Calculated properties

When HgIn4Sb4S [R3m, #160] (uniaxially strained by +2% along [1-100]) is calculated with CHGNet 0.3.0 (machine-learned potential), the strain-induced change in total energy is -0.487 meV atom⁻¹ and the σ_uniaxial (tensile > 0) is 0.118 GPa.

When dicalcium cuprate [Immm, #71] is calculated with vdW-DF-cx, the average volume per atom is 12.4 A^3/atom. As measured, it has a volume of 12.56 Å³/atom (diffraction).

We ran GGA-PBEsol on Ca2SnGeSe4 [P2/m, #10] (-0.75% equibiaxial strain in (001)) and found that its calculated bandgap is 0.89 eV.

We ran SevenNet-0 (machine-learned potential) on praseodymium aluminate [R-3c, #167] and found that its average volume per atom is 11.0 A^3/atom. When PrAlO3 (R-3c) is measured, the volume is 10.78 Å³/atom (diffraction).

We ran HSE on Cu2HgSnSTe2Se [Cm, #8] and found that its formation energy per atom is -0.31 eV/atom.

When CaSe3 [Pc] is calculated with GGA-PBEsol, the bulk elastic modulus is 40 GPa.

When Mg3Zn3S2Se4 [Cm, #8] is calculated with r²SCAN (remark: without LO-TO splitting), the top zone-centre optical mode is 349 1/cm.

We ran GGA-PBEsol on AgBPbO4 [I-4, #82] and found that its electronic DOS in a window of about ±0.2 eV centered on the Fermi energy is 0.303 states/eV per atom.

We ran GGA-PBEsol on YAgS2 [P-421m, #113] and found that its lowest optical phonon frequency at Γ (imaginary shown as negative) is 45.87 1/cm.

We ran HSE on Cu6ZnAl [P-6m2, #187] and found that its calculated bandgap is 0.00 eV.

We ran GGA-PBEsol on TiTaAlC [P63mc, #186] and found that its calculated bandgap is 0.00 eV.

We ran r²SCAN on CdAlAsSe [R3m, #160] (biaxially strained by -3% in the (0001) plane, cell otherwise fixed) and found that its strain-induced change in total energy is 22.77 meV atom⁻¹ and its average in-plane stress (tensile positive) is -4.945 GPa.

We ran HSE03 on Rb2SF4Cl2 [I4/mmm, #139] (constrained to the Cs2SF4Cl2 lattice) and found that its calculated bandgap is 2.97 eV.

When BaSrGe [F-43m, #216] is calculated with HSE, the calculated bandgap is 0.57 eV.

When W2IrNi [Pmm2, #25] (uniaxially strained by +3% along [100]) is calculated with r²SCAN (remark: doubtful), the strain-induced change in total energy is 17.35 meV atom⁻¹.

We ran MACE-MPA-0 (machine-learned potential) on ScAgSi [P-6m2, #187] and found that its lowest optical phonon frequency at Γ (imaginary shown as negative) is 120.1 1/cm.